With r2SCAN+rVV10, we obtain for the Pb$_{4}$SnTe$_{5}$(110) surface (I4/mmm) a surface energy of 0.31 J/m².
Calculations on Se (R-3) with r2SCAN+rVV10 yield a calculated band gap of 1.42 eV. Experiment gives Se (R-3) a band gap of 1.9 eV (rhombohedral (Se6 rings)).
With HSE, we obtain for Ca$_{4}$LaO(BO$_{3}$)$_{3}$ (Cm) a calculated least direct gap of 6.06 eV.
Calculations on R-Nb$_{2}$O$_{5}$ (C2/m) with HSE yield a volume of 13.9 Å³ per atom. Experiment gives it a volume of 14.64 Å³/atom (diffraction).
Calculations on hexagonal Laves phase FeBe$_{2}$ with r²SCAN yield a mean linear thermal expansion at 300 K in the full quasi-harmonic approximation by r2SCAN of 10.5 10⁻⁶/K and a share of the positive part of the expansion at 300 K that modes with a negative Grüneisen parameter cancel, by r2SCAN of 0.00 %.
With RPBE, we obtain for the SmMn$_{6}$Sn$_{6}$(11$\bar{2}$2) surface (P6/mmm) a work function of 3.79 eV.
With r2SCAN+rVV10, we obtain for the Bi$_{2}$AsSe(01$\bar{1}$8) surface (R$\bar{3}$m) (remark: perhaps lowered by a distortion) a surface energy of 0.32 J/m².
With the study of adsorption in HSE06 (starting from r2SCAN+rVV10's structures), we obtain for the ordered Mg$_{0.2}$Zn$_{0.8}$Te(11$\bar{2}$0) surface (P3m1) an adsorption energy of O by HSE06 of 1.02 eV, an adsorption energy of S by HSE06 of 0.47 eV and an adsorption energy of O less that of S by HSE06 of 0.55 eV.